Calculated properties

- orthorhombic CuScO₂ (space group Fdd2): GGA-PBEsol crystal density 3.577 g/cm^3, mean nearest-neighbour (NN) spacing 1.854 Å, unit cell dimension a 6.405 Å, lattice parameter b 8.304 Å, lattice constant c 9.810 Å, average Sc-site bond length (4 nearest neighbors) 1.989 Å
- orthorhombic CsMg₂Hg₂As₃ (space group Pmmm): r²SCAN crystal density 6.111 g/cm^3, mean nearest-neighbour (NN) spacing 2.836 Å, unit cell dimension a 4.463 Å, lattice parameter b 4.485 Å, lattice constant c 10.96 Å, average Hg-site bond length (4 nearest neighbors) 2.765 Å
- trigonal CsCrS₂O₈ (space group P3̄): GGA-PBEsol crystal density 3.524 g/cm^3, mean nearest-neighbour (NN) spacing 1.652 Å, unit cell dimension a 4.831 Å, lattice constant c 8.789 Å, average Cs-site bond length (6 nearest neighbors) 3.071 Å
- hcp Rh (space group P6₃/mmc): r²SCAN crystal density 12.37 g/cm^3, mean nearest-neighbour (NN) spacing 2.680 Å, unit cell dimension a 2.707 Å, lattice constant c 4.355 Å, minimum Rh–neighbor distance d_min 2.680 Å; vs measured: Rh (fcc, Fm-3m): density 12.4 g/cm³ (293 K)
- Fe2SnSi (space group P4/mmm): GGA-PBEsol crystal density 8.589 g/cm^3, mean nearest-neighbour (NN) spacing 2.473 Å, unit cell dimension a 2.859 Å, lattice constant c 6.112 Å, average Sn-site bond length (14 nearest neighbors) 2.783 Å
- monoclinic MgV₂O₆ (space group C2/m): GGA-PBEsol crystal density 3.118 g/cm^3, mean nearest-neighbour (NN) spacing 1.737 Å, unit cell dimension a 9.866 Å, lattice parameter b 3.463 Å, lattice constant c 6.998 Å, β (conventional cell) 98.18 deg; vs measured: a = 9.28, b = 3.501, c = 6.731 Å (powder, X-ray diffraction, on the paper's own axes)
- orthorhombic V₃WCN₂ (space group Imm2): r²SCAN crystal density 8.968 g/cm^3, mean nearest-neighbour (NN) spacing 2.034 Å, unit cell dimension a 4.101 Å, lattice parameter b 4.144 Å, lattice constant c 8.209 Å, first-shell ⟨d⟩ at the V site 2.053 Å
- Cu3AgZn2Si2Se8 (space group C2): HSE crystal density 5.224 g/cm^3, mean nearest-neighbour (NN) spacing 2.363 Å, unit cell dimension a 7.876 Å, lattice parameter b 11.44 Å, lattice constant c 7.884 Å, β (conventional cell) 89.99 deg
- tetragonal Ta₂MnRu₃ (space group P4/mmm): GGA-PBEsol crystal density 13.44 g/cm^3, mean nearest-neighbour (NN) spacing 2.661 Å, unit cell dimension a 3.136 Å, lattice constant c 9.045 Å, average Ta-site bond length (14 nearest neighbors) 2.874 Å
- tetragonal Ni₅MgAs (space group P4/mmm): r²SCAN crystal density 7.572 g/cm^3, mean nearest-neighbour (NN) spacing 2.387 Å, unit cell dimension a 3.634 Å, lattice constant c 6.522 Å, average Mg-site bond length (12 nearest neighbors) 2.575 Å
- rhombohedral NaScTe₂ (space group R3̄m): GGA-PBEsol crystal density 4.788 g/cm^3, mean nearest-neighbour (NN) spacing 2.981 Å, unit cell dimension a 4.170 Å, lattice constant c 22.33 Å, average Sc-site bond length (6 nearest neighbors) 2.914 Å
- α-AgSbS₂ (space group C2/c), started as C2: r²SCAN crystal density 5.043 g/cm^3, mean nearest-neighbour (NN) spacing 2.455 Å, unit cell dimension a 12.78 Å, lattice parameter b 4.617 Å, lattice constant c 13.26 Å, β (conventional cell) 98.62 deg; vs measured: density 5.2 g/cm³ (miargyrite), a = 12.859, c = 13.227 Å (295 K, powder XRD, on the paper's own axes)